Computed values

When orthorhombic YAlC in #63 is calculated with r²SCAN+D3(BJ), the mean atomic volume is 16.2 Å^3/atom. When orthorhombic MnTe (manganese telluride) in #36 is calculated with PET-OMat-S (machine-learned potential) (remark: doubtful), the mean atomic volume is 32.3 Å^3/atom. Experiment gives MnTe (P63/mmc) a volume of 26.62 Å³/atom (diffraction). When orthorhombic PtAl$_3$ in #63 is calculated with DFT-r2SCAN, the mean atomic volume is 14.9 Å^3/atom. We ran MACE-MPA-0 (machine-learned potential) on Ti4Ta4SiGe3 in Amm2 (+1.2% biaxial strain in the (100) plane) (remark: without LO-TO splitting) and found that its highest-frequency Γ mode without LO–TO splitting is 327 1/cm. We ran DFT (LDA) on AgCuCdSnTe4 in I-4 and found that its theoretical bandgap energy is 0.00 eV. When cubic MgHfRuAu in #216 is calculated with DFT-PBEsol, the theoretical bandgap energy is 0.00 eV. We ran DFT-PBEsol on hexagonal LaInAl in #194 and found that its heat of formation is -0.49 eV per atom. We ran optPBE-vdW on orthorhombic Ba$_2$Br$_5$ in #72 ((001) biaxial strain, ε$_∥$ = -2.25%, ε$_⊥$ = 0) and found that its DOS near E$_F$ (about ±0.4 eV) is 0.257 states/eV per atom, its strain-induced change in total energy is 7.126 meV atom⁻¹ and its mean in-plane stress σ$_∥$ (positive = tensile) is -1.544 GPa. When InGaAl2N4 in R3m (-3.6% biaxial strain in the (0001) plane) is calculated with DFT-r2SCAN, the a-axis length is 3.101 angstrom, the unit-cell edge length c is 32.38 angstrom, the crystallographic density D$_x$ is 5.439 g/cm³, the mean nearest-neighbour (NN) spacing is 1.907 angstrom, the shortest Ga–neighbor distance in the first coordination shell is 1.904 angstrom and the longest Ga bond length in the first coordination shell is 1.927 angstrom. When Ba4Tl3InBi4 in Cm is calculated with DFT-PBEsol, the ω$_{max}$(Γ) of the simulation cell is 111.9 1/cm. When tetragonal Al$_4$NPAs$_2$ in #111 ((001) in-plane biaxial strain of +1%) is calculated with DFT-r2SCAN (remark: without LO-TO splitting), the highest-frequency Γ mode without LO–TO splitting is 495 1/cm. We ran DFT (LDA) on hexagonal BN (boron nitride) in #187 and found that its mean atomic volume is 8.5 Å^3/atom. Experimentally, BN (F-43m) has a volume of 5.91 Å³/atom (diffraction). We ran DFT-HSE06 on orthorhombic SnSi$_2$ in #44 (at the lattice parameters of GeSi$_2$) and found that its theoretical direct band gap is 0.891 eV. We ran DFT-r2SCAN on CaNi4SiP2 in P4/mmm and found that its resistivity ρ at 300 K is 19.6 uOhm cm. When hexagonal Ru$_3$Pd$_3$Ge$_2$Si in #174 is calculated with PET-OMAD-S (machine-learned potential), the compression modulus is 200 GPa. We ran AM05 on cubic TaIrSn in #216 and found that its electron band mass is 0.27 m0. We ran DFT-r2SCAN on monoclinic SrSbH in #11 and found that its a-axis length is 4.668 angstrom, its b-axis length is 5.022 angstrom, its unit-cell edge length c is 6.842 angstrom, its crystallographic density D$_x$ is 4.403 g/cm³, its mean nearest-neighbour (NN) spacing is 2.084 angstrom and its average Sb nearest-neighbor distance is 1.752 angstrom. When Mg4Zn2In in R-3m (on the lattice of Mg4Au2In) is calculated with BEEF-vdW, the DOS near E$_F$ (about ±0.2 eV) is 0.395 states/eV per atom. We ran DFT-r2SCAN on rhombohedral MoAl$_5$ in #167 and found that its a-axis length is 4.901 angstrom, its unit-cell edge length c is 26.23 angstrom, its crystallographic density D$_x$ is 4.216 g/cm³ and its mean nearest-neighbour (NN) spacing is 2.713 angstrom. Measurements on it find a = 4.951, c = 26.23 Å (diffraction). Measurements on MoAl5 (phase not stated) find a density of 3.981 g/cm³ (X-ray). We ran LDA (VWN) on LaScS2 in R3m (on the lattice of LaYS2) and found that its DOS near E$_F$ (about ±0.2 eV) is 0.423 states/eV per atom. When orthorhombic WPdPt in #63 ((100) biaxial strain, ε$_∥$ = +3.6%, ε$_⊥$ = 0) is calculated with HSEsol, the theoretical bandgap energy is 0.00 eV. We ran HLE16 on monoclinic H$_4$CuO$_2$Br$_2$ in #12 (remark: not the ground state) and found that its net spin moment is 0.11 μB per atom. When monoclinic Mg$_2$ZnC$_3$N$_6$ in #12 (at 16 GPa) is calculated with DFT-r2SCAN, the mean atomic volume is 9.3 Å^3/atom. We ran DFT-r2SCAN on tetragonal CdHg$_2$ZnTe$_4$ in #115 (remark: without LO-TO splitting) and found that its highest-frequency Γ mode without LO–TO splitting is 172 1/cm.